Q: What does DFT (r2SCAN) give for C14 Laves phase Cr2Zr?
A: The formation energy is 0.2 eV per atom.

Task: estimate the DFT (r2SCAN) result for ordered W0.5Mo0.5Pt (No. 6).
Answer: formation energy -0.2 eV per atom

Task: estimate the DFT (PBEsol) result for GaCu3N (No. 221).
Answer: formation energy 0.3 eV per atom

Task: estimate the DFT (PBE) result for MoVSi2 (No. 47).
Answer: formation energy -0.2 eV per atom

Q: What does DFT (LDA) give for GaLiNCl (No. 160) (remark: doubtful: it includes the strain energy of another functional's geometry)?
A: The formation energy is -1.0 eV per atom.

Q: What does WC give for ordered Hf0.5Zr0.5N (No. 12) (ordering with C2/m symmetry, 50% of pairs unlike) (remark: doubtful: it includes the strain energy of another functional's geometry)?
A: The formation energy is -1.9 eV per atom.

Task: estimate the DFT (LDA) result for AlCuO2 (No. 99) (remark: doubtful: it includes the strain energy of another functional's geometry).
Answer: formation energy -1.6 eV per atom

Task: estimate the DFT (PBE) result for TiPbTe3 (No. 38).
Answer: formation energy -0.3 eV per atom

Task: estimate the DFT (PBE) result for Ni4Mn3MgLi8 (No. 215).
Answer: formation energy 0.1 eV per atom

Q: What does PBE+U give for Ni4MnLi3O8 (No. 12)?
A: The formation energy is -1.7 eV per atom.

Q: What does DFT (r2SCAN) give for SnTlIn2Ti12 (No. 187)?
A: The formation energy is -0.2 eV per atom.

Task: estimate the DFT (PBE) result for OsLiSi2O6 (No. 225).
Answer: formation energy -0.7 eV per atom

Task: estimate the DFT (PBE) result for AlGa4Ni (No. 140).
Answer: formation energy -0.2 eV per atom

Task: estimate the DFT (PBEsol) result for Ni2SO (No. 123) (remark: doubtful).
Answer: formation energy -0.3 eV per atom

Q: What does optB86b-vdW give for cubic perovskite TiPbO3?
A: The formation energy is -2.6 eV per atom.
In the lab, TiPbO3 (P4mm) shows a formation enthalpy of -1194 kJ/mol (298 K, Kubaschewski's thermochemical tables).

Task: estimate the DFT (PBE) result for TiHfSr2O6 (No. 25) (remark: doubtful: it includes the strain energy of another functional's geometry).
Answer: formation energy -3.3 eV per atom

Task: estimate the DFT (PBEsol) result for TaW2Si6 (No. 12).
Answer: formation energy -0.4 eV per atom

Task: estimate the r²SCAN+D3(BJ) result for ordered AlP0.5As0.5 (No. 8) (remark: doubtful: it includes the strain energy of another functional's geometry).
Answer: formation energy -0.7 eV per atom

Q: What does RPBE give for MgBaF2Cl2 (No. 8)?
A: The formation energy is -3.0 eV per atom.

Q: What does PET-OMat-S (machine-learned potential) give for FeMnTa (No. 38)?
A: The formation energy is -0.2 eV per atom.

Task: estimate the DFT (PBE) result for ZrCd3 (I4/mmm) (remark: doubtful: it includes the strain energy of another functional's geometry).
Answer: formation energy -0.1 eV per atom

Task: estimate the rev-vdW-DF2 result for MoTaS4 (P-6m2).
Answer: formation energy -1.1 eV per atom

Q: What does TPSS give for ordered Hf0.5Ti0.5N (No. 187) (remark: doubtful: it includes the strain energy of another functional's geometry)?
A: The formation energy is -1.7 eV per atom.

Task: estimate the SevenNet-l3i5 (machine-learned potential) result for NbAlO2 (No. 166).
Answer: formation energy -1.9 eV per atom